First-principles data

When K2Sn2H5Br (space group P4/mmm, #123) (at 1 GPa) is calculated with r2SCAN, the calculated Eg is 0.0 eV.

We ran rev-vdW-DF2 on MoReS4 (space group R3m, #160) and found that its formation energy from the elements is -0.7 eV per atom.

In the lab, CdTe (F-43m) shows a volume of 34.01 Å³/atom (diffraction). When wurtzite CdTe (space group P63mc, #186) is calculated with PBE, the cell volume per atom is 36 Å³/atom.

We ran r²SCAN+D4 on Ga4Te2SeS (space group P3m1, #156) (remark: doubtful: it includes the strain energy of another functional's geometry) and found that its formation energy from the elements is -0.5 eV per atom.

We ran MACE-MPA-0 (machine-learned potential) on Ag2InAlSe4 (space group C2) and found that its cell volume per atom is 27 Å³/atom.

We ran SevenNet-l3i5 (machine-learned potential) on HfVSe4 (space group Pc, #7) (+0.75% (001) biaxial strain) and found that its cell volume per atom is 22 Å³/atom.

When W4Se7Te (space group P3m1, #156) is calculated with SevenNet-0+D3(BJ) (machine-learned potential), the cell volume per atom is 21 Å³/atom.

We ran GW (G0W0 from PBE) on Hf3ZrO8 (space group C2/m, #12) and found that its calculated direct gap Eg,dir is 5.524 eV.

We ran PBE on an isolated sheet of Au2SO4 and found that its mean 2D Young's modulus is 28.48 N/m.

When Sb2SiO5 (space group Cmc21, #36) is calculated with AM05, the cell volume per atom is 13 Å³/atom.

We ran PBEsol on PbZnSeTe (space group R3m) and found that its density is 7.847 g/cm^3, its average nearest-neighbour interatomic distance is 2.838 Å, its a is 4.130 Å, its unit-cell parameter c is 20.59 Å and its average Zn-site bond length (6 nearest neighbors) is 2.785 Å.

We ran LDA on InGaTe2 (space group P3m1, #156) and found that its cell volume per atom is 32 Å³/atom.